First-principles data

Crystal	Symmetry	Case	Method	Remark	Result	expt.
monoclinic Ru2Pt2PdMn2Ni	C2/m	same cell size and shape as Fe2Pt2PdMn2Ni	r2SCAN+rVV10	doubtful	electronic density of states near the Fermi level (within about 0.2 eV) 0.927 states/eV per atom; spin polarisation in the vicinity of the Fermi level 47.01 %; largest local spin magnetic moment μ_spin 3.876 μ_B	-
trigonal CsRbMgCrH6	P3m1	FM state	HSE06	doubtful: it includes the strain energy of another functional's geometry	enthalpy of formation -0.23 eV per atom	-
coesite (SiO2)	-	+1.6% biaxial (010) strain at constant perpendicular cell length	PET-MAD-S 1.6 (machine-learned potential)	-	ΔE vs. the undeformed cell 4.677 meV per atom; mean in-plane stress σ∥ (positive = tensile) 4.082 GPa	-
tetragonal Ti2ZnGa	P4/mmm	-	PBEsol	-	enthalpy of formation -0.39 eV per atom	-
rhombohedral LiFeHfSnO6	R3	-	PBEsol	not the ground state	net magnetization 0.50 μB per atom	-
rock salt ZrC	-	-	MACE-MPA-0 (machine-learned potential)	-	compression modulus 277 GPa	bulk modulus = 214.2 GPa (NaCl type (B1), 298 K, sample density 6.118 g/cm3)
cubic IrIn4	Im-3m	-	r2SCAN	-	atomic volume 24.3 Å^3/atom	-
UGe2	Cmmm	-	PBEsol	-	electronic density of states near the Fermi level (within about 0.2 eV) 1.677 states/eV per atom; spin polarisation in the vicinity of the Fermi level 55.21 %; largest local spin magnetic moment μ_spin 1.363 μ_B	ordered moment = 1.5 μB (orthorhombic, single crystal, for U)
monoclinic Ga2F3	C2/m	-	MS2	doubtful	reciprocal of the direction-averaged inverse hole effective mass 1.704 m₀	-
NaRhS2	R3m	-	PBEsol	-	c13 43.45 GPa; c33 93.54 GPa; c44 15.61 GPa; Voigt-Reuss-Hill Poisson ratio ν_VRH 0.328; longitudinal wave speed cL in a polycrystal 4.984 km s⁻¹; S-wave velocity of the polycrystalline material 2.521 km s⁻¹	-
orthorhombic PbZn3Se3Te	Pmm2	-	HSE06	-	calculated minimum direct band gap 2.488 eV	-
rhombohedral Pb2TiBiSe6	R-3	-	HSE06	doubtful: it includes the strain energy of another functional's geometry	enthalpy of formation -0.55 eV per atom	-
tetragonal HgPb4S3Se2	I4/mmm	-	HSE06	-	enthalpy of formation -0.46 eV per atom	-
Zr2Ti2CrN5	Cm	spins up-up-down	sX-LDA	-	net magnetization 0.08 μB per atom	-
monoclinic Ag2CdGeS3Se	Cm	-	BLYP	doubtful	reciprocal of the direction-averaged inverse hole effective mass 0.250 m₀	-
orthorhombic Y4CdAuZn2	Pmm2	+0.75% (100) biaxial strain	PBEsol	-	atomic volume 22.8 Å^3/atom	-